Calculated properties

When a neutral tellurium-on-mercury antisite defect (site 2 of 2) in Cd$_3$Hg$_2$Te$_5$ (Cm) (30 atoms per supercell, pure elements as reference) is calculated with SOGGA (remark: doubtful: it includes the strain energy of another functional's geometry), the formation energy E$_f$ is 1.45 eV.
We ran GW (G₀W₀@HSE06) on tungsten at the zinc position in wurtzite ZnS (P6$_3$mc) (substitution level 1/18) and found that its calculated maximum bandgap in the neighbourhood of the Fermi energy is 2.657 eV and its calculated energy separation between the highest filled and lowest empty states is 1.046 eV. In the lab, undoped ZnS (2H, P63mc) shows a band gap of 3.91 eV (2 K, gap at Gamma).
When the neutral magnesium vacancy (site 1 of 2) in Mg$_2$CdZn$_4$O$_7$ (Cm) (28 atoms per supercell) is calculated with vdW-DF, the net magnetic moment of the simulation cell (spin only) is 2 Bohr magnetons and the highest spin moment of any atom is 0.440 Bohr magnetons.
When paratellurite (TeO$_2$) is calculated with GGA-PBEsol, the heat of formation is -1.12 eV atom⁻¹. In the lab, TeO2 (P41212) shows a formation enthalpy of -322.7 kJ/mol, or -1.115 eV per atom.
When MnNi3TeSe3 (R3m) is calculated with GGA-PBEsol, the heat of formation is -0.31 eV atom⁻¹.
When a neutral oxygen interstitial in Sc$_5$AlN$_6$ (P-3m1) (48 atoms per supercell, pure elements as reference) is calculated with DFT-LDA (remark: doubtful: it includes the strain energy of another functional's geometry), the formation energy E$_f$ is -0.32 eV.
When a neutral Al vacancy (site 2 of 2) in TiRu5Al4 (P4/mmm) (40-atom cell, from the pure elements) is calculated with HSE06 hybrid DFT (remark: doubtful: it includes the strain energy of another functional's geometry), the formation energy E$_f$ is 5.59 eV.
We ran r2SCAN+D4 on AuCuIn$_4$ (P4/mmm) and found that its mean density of states in a window of roughly ±0.2 eV centred on E$_F$ is 0.322 states/eV per atom.
We ran r2SCAN meta-GGA on a neutral Ir vacancy in IrPd7 (Fm-3m) (32-atom cell) and found that its mean density of states in a window of roughly ±0.4 eV centred on E$_F$ is 1.635 states/eV per atom.
We ran PET-MAD-S 1.6 (machine-learned potential) on V$_6$W$_5$Mo (Immm) and found that its B$_0$ is 204 GPa.
We ran DD-RSH-CAM on indium at the silver position in AgNCO (P2$_1$/m) (substitution level 1/8) and found that its calculated maximum bandgap in the neighbourhood of the Fermi energy is 5.079 eV and its calculated energy separation between the highest filled and lowest empty states is 5.079 eV.
When niobium at the uranium position in MgZn2-type UNi$_2$ (substitution level 1/12) is calculated with GGA-PBEsol (remark: doubtful), the substitutional energy is 0.26 eV.
We ran HSE06 hybrid DFT on SrAcO$_2$I (I4mm) and found that its calculated maximum bandgap in the neighbourhood of the Fermi energy is 4.404 eV and its calculated energy separation between the highest filled and lowest empty states is 4.404 eV.
When a sheet of ZrSnSe$_4$ (P2/c) (2-layer stack) is calculated with vdW-DF2, the calculated bandgap is 0.35 eV.
When U$_2$SbN$_2$ (I4/mmm) is calculated with SOGGA, the magnetization M is 0.60 μB/atom.
When the HoAu$_2$(100) surface (I4/mmm) (3.7 Å thick layer) is calculated with r2SCAN meta-GGA, the γ$_{surf}$ is 1.25 J m⁻².
We ran r2SCAN meta-GGA on NiRu$_3$Co$_4$Si$_3$Ge (Pm) and found that its mean density of states in a window of roughly ±0.4 eV centred on E$_F$ is 0.744 states/eV per atom.
When tantalum at the scandium position in monoclinic wolframite ScNbO$_4$ (substitution level 1/4) is calculated with HSE06 hybrid DFT, the calculated maximum bandgap in the neighbourhood of the Fermi energy is 3.305 eV, the calculated energy separation between the highest filled and lowest empty states is 1.355 eV, the net magnetic moment of the simulation cell (spin only) is 2 Bohr magnetons and the highest spin moment of any atom is 0.530 Bohr magnetons. As measured, undoped ScNbO4 (monoclinic wolframite-type, P2/c) has a band gap of 4.8 eV (powder, UV-vis diffuse reflectance).
We ran MS-B86bl on the ZrVAg(101) surface (P4/nmm) (11.8 Å thick layer) and found that its mean density of states in a window of roughly ±0.2 eV centred on E$_F$ is 0.999 states/eV per atom.
We ran GGA-PBEsol on the Pt$_2$Pd$_2$Ni$_5$(100) surface (C2/m) (15.6 Å thick layer) and found that its magnetization M is 0.54 μB/atom.
We ran DFT-LDA on the MgAgBi(001) surface (P4/nmm) (6.9 Å thick layer) and found that its mean density of states in a window of roughly ±0.2 eV centred on E$_F$ is 0.332 states/eV per atom.
We ran HSE06 hybrid DFT on V3W3Mo (P-1) (remark: doubtful: it includes the strain energy of another functional's geometry) and found that its heat of formation is -0.10 eV atom⁻¹.
When the Au$_6$Ag$_2$Zn$_3$(001) surface (C2/m) (10.3 Å thick layer) is calculated with HSE03, the E$_{vac}$ − E$_F$ is 4.53 eV.
We ran HSE06 hybrid DFT on chalcopyrite ZnSnAs$_2$ and found that its calculated maximum bandgap in the neighbourhood of the Fermi energy is 0.671 eV and its calculated energy separation between the highest filled and lowest empty states is 0.671 eV. Experimentally, it has a band gap of 0.7 eV (polycrystal, thermal gap from Arrhenius slope of high-temperature conductivity).